DFT results

## InLiSiTe4 (I-4, no. 82)
r2SCAN+rVV10 results
volume: 31.8 A^3/atom

## NiAsSe (P213, no. 198)
PBE results
calculated density: 6.96 g/cm3
energy relative to the most stable decomposition products: -26 meV per atom
energy of cohesion: 3.74 eV atom⁻¹
density of states at the Fermi level: 0.53 per eV per atom
experiment: NiAsSe (jolliffeite, Pa-3): density 7.1 g/cm³

## CrMn2I6 (P21/c, no. 14)
r2SCAN+U+rVV10 results
E_f: -0.73 eV atom⁻¹

## rubidium iodate (RbIO3) (R3m, no. 160)
HSE06 results
E_f: -0.86 eV atom⁻¹

## Cs6NaSbTe (Imm2)
r2SCAN results
E_f: -0.59 eV atom⁻¹

## LiBeP (P4/nmm)
r2SCAN results
calculated density: 1.99 g/cm3
energy relative to the most stable decomposition products: -127 meV per atom
energy of cohesion: 3.59 eV atom⁻¹
experiment: density 1.98 g/cm³ (anti-PbFCl type)

## NaSnN (P63mc)
r2SCAN+rVV10 results
volume: 17.2 A^3/atom
experiment: volume 17.44 Å³/atom (220 K, diffraction)

## Pt3Y2Ge5 (Ibam, no. 72)
r2SCAN results
calculated density: 10.03 g/cm3
energy relative to the most stable decomposition products: 34 meV per atom
energy of cohesion: 5.28 eV atom⁻¹
density of states at the Fermi level: 0.28 per eV per atom

## Ag3CsSe2 (C2/m, no. 12)
a fit to the RPA's screening (on r2SCAN's bands) results
inverse screening length μ: 1.25 Å⁻¹

## OsMnCa2O6 (P21/c, no. 14)
r2SCAN results
calculated smallest direct band-gap energy E_g,dir: 0.49 eV

## PdNiK2F6 (P4/mmm, no. 123)
HSE06 results
volume: 14.5 A^3/atom

## Sn3Ni27Li10O40 (P1, no. 1)
r2SCAN+U results
volume: 9.2 A^3/atom

## Co2MnTiSb2 (P-4m2, no. 115)
PBE results
net magnetic moment μ: 0.50 μB per atom

## AgTe3 (P21/c)
r2SCAN results
calculated density: 5.68 g/cm3
energy relative to the most stable decomposition products: 79 meV per atom
energy of cohesion: 2.38 eV atom⁻¹
density of states at the Fermi level: 0.05 per eV per atom

## Cu3MgCa2 (P63/mmc, no. 194)
PBEsol results
calculated density: 4.35 g/cm3
density of states at the Fermi level: 0.65 per eV per atom

## BeSiO3 (Aem2, no. 39)
r2SCAN results
r2SCAN electronic dielectric constant: 2.52